First-principles data

1. Pb2 Sr1 Te3 in #164: PBEsol cell volume per atom 35 Å^3/atom
2. RbNaZnS2 in C2/c: r2SCAN cell volume per atom 25 Å^3/atom
3. Sc2ZrPd3 in P4/mmm: r2SCAN cell volume per atom 18 Å^3/atom
4. Ir1 Na2 O4 in #12: PBEsol cell volume per atom 12 Å^3/atom
5. Ba1 Bi1 K1 in #194: r2SCAN cell volume per atom 41 Å^3/atom
6. Al1 Au3 in #69: PBEsol (remark: doubtful: it relaxed to a cell whose proportions differ from the given one's by over 8%) cell volume per atom 17 Å^3/atom
7. Ca2Ge3O8 in C2/m: PBEsol cell volume per atom 12 Å^3/atom
8. Co4 Fe1 Mn5 in #123: MEAM (force field) cell volume per atom 11 Å^3/atom
9. In1 Nb1 O4 in #5: r2SCAN cell volume per atom 12 Å^3/atom; vs lab value: In1 Nb1 O4 (P2/c): volume 11.96 Å³/atom (diffraction)
10. Br3 Cs1 In1 in #225: r2SCAN+rVV10 cell volume per atom 37 Å^3/atom
11. Ir1 Ti1 V3 Zr1 in #160: r2SCAN cell volume per atom 16 Å^3/atom
12. Hg1 I2 in #141: PET-MAD-S 1.6+D3(BJ) (machine-learned potential) cell volume per atom 40 Å^3/atom; vs lab value: volume 39.68 Å³/atom (diffraction)